Within DFT (PBEsol), LiAuSn in P63/mmc is found to have a K_0 of 71 GPa. Within DFT (PBEsol), InScN2 in P3m1 (+1.2% biaxial strain in the (0001) plane) is found to have a K_0 of 128 GPa. Within PET-OMAD-S (machine-learned potential), Ti2MoN3 in I4/mmm is found to have a K_0 of 274 GPa. Rh2CaSi2 in I4/mmm was studied in DFT (PBEsol), where its K_0 equals 134 GPa. CuAu-ordered AlGaN2 in P-4m2 (-0.5% biaxial strain in the (001) plane) was studied in DFT (PBEsol), where its K_0 equals 200 GPa. Within DFT (PBEsol), indium monophosphide (InP) (at 1 GPa) is found to have a K_0 of 72 GPa. Measurements on InP (F-43m) at ambient pressure find a bulk modulus of 71 GPa (from measured elastic constants). Within DFT (PBEsol), Li2ZrN2 in P-3m1 (-1.6% biaxial strain in the (0001) plane) is found to have a K_0 of 150 GPa. TaW3 in P42/mmc was studied in EAM (force field), where its K_0 equals 240 GPa. Within DFT-LDA, CdAg in Pm-3m is found to have a K_0 of 115 GPa. MoNbN2 in Pmm2 was studied in PET-OMat-S (machine-learned potential), where its K_0 equals 341 GPa. Pt4Te3S in I-42m was studied in PET-OMAD-S (machine-learned potential), where its K_0 equals 91 GPa. Within PET-OMAD-S (machine-learned potential), ThCr2Si2-type ScCo2Si2 is found to have a K_0 of 162 GPa. Within DFT (PBEsol), PtAgW2 in Pmm2 is found to have a K_0 of 272 GPa. B2 RuGa in Pm-3m was studied in DFT (PBE), where its K_0 equals 202 GPa. gallium monophosphide (GaP) (-1.2% biaxial strain in the (001) plane) was studied in DFT (PBEsol), where its K_0 equals 90 GPa. In the lab, unstrained GaP (cubic, F-43m) shows a bulk modulus of 89 GPa. copper (Cu) was studied in rev-vdW-DF2, where its K_0 equals 139 GPa. Experiment gives it a bulk modulus of 142 GPa (0 K). B4P3N in P-43m was studied in DFT (PBE), where its K_0 equals 186 GPa. Al3P2N in Imm2 was studied in DFT-LDA, where its K_0 equals 111 GPa. Within DFT (PBEsol), rock-salt potassium bromide (at 3 GPa) is found to have a K_0 of 29 GPa. When KBr (Fm-3m) at ambient pressure is measured, the bulk modulus is 14.8 GPa. pyrite-type rhodium diselenide was studied in PET-OMAD-S (machine-learned potential), where its K_0 equals 125 GPa. cubic perovskite RbMgF3 in Pm-3m was studied in PET-OMAD-S (machine-learned potential), where its K_0 equals 72 GPa. Within r2SCAN meta-GGA, Ti2HfC3 in P-3m1 is found to have a K_0 of 253 GPa. CuAu-ordered AlGaAs2 in P-4m2 was studied in DFT (PBEsol), where its K_0 equals 71 GPa. rock-salt SnAs in Fm-3m was studied in DFT (PBEsol), where its K_0 equals 75 GPa. defect chalcopyrite cadmium aluminum selenide was studied in PET-OMAD-S (machine-learned potential), where its K_0 equals 36 GPa. In experiments on it, the bulk modulus is 52.1 GPa (tetragonal, chalcopyrite type, Birch-Murnaghan fit). Within PET-OMAD-S (machine-learned potential), calcium digermanide (CaGe2) in P-3m1 is found to have a K_0 of 52 GPa. elemental silicon (Si) (at 6 GPa) was studied in DFT (PBE), where its K_0 equals 114 GPa. Experimentally, Si (Fd-3m) at ambient pressure has a bulk modulus of 100 GPa (single crystal, 298 K, from single-crystal elastic constants). GaInP2 in P3m1 (+1.2% uniaxial strain along [0001]) was studied in DFT (PBEsol), where its K_0 equals 71 GPa. AlGaP2 in P3m1 (-1% biaxial strain in the (0001) plane) was studied in DFT (PBEsol), where its K_0 equals 91 GPa. Within DFT (PBEsol), Heusler AlCu2Hf is found to have a K_0 of 147 GPa. InScAl2N4 in R-3m was studied in PET-OMAD-S (machine-learned potential), where its K_0 equals 214 GPa. W2TiTa in P4/mmm was studied in r2SCAN meta-GGA, where its K_0 equals 229 GPa.